AgFeO2 (R-3m): theory against experiment

Volume. Calculations give 10.81 Å³/atom with GGA-PBEsol and 11.83 Å³/atom with PET-OMat-S (machine-learned potential). Measurements give 12.39 Å³/atom (diffraction).

Density. Calculations give 7.515 g/cm³ with GGA-PBEsol. Measurements give 6.39 g/cm³ (delafossite, single crystal, Berman balance in toluene).

Lattice constant c. Calculations give 18.84 Å with GGA-PBEsol. Measurements give 18.59 Å (delafossite, powder, Guinier camera XRD), 18.6 Å (CsCl2I type) and 18.584 Å (3R delafossite, 300 K, hexagonal setting, powder XRD).

Lattice constant a. Calculations give 2.82 Å with GGA-PBEsol. In the lab it is 3.039 Å (3R delafossite, 300 K, hexagonal setting, powder XRD) and 3.039 Å (delafossite, powder, Guinier camera XRD).

Band gap. Calculations give 0.00 eV with GGA-PBEsol, 0.00 eV with r²SCAN, 0.00 eV with GGA-PBE, 0.00 eV with LAK and 0.00 eV with WC. Experiment gives 1.82 eV (optical gap, 3-layer polytype, powder, diffuse reflectance).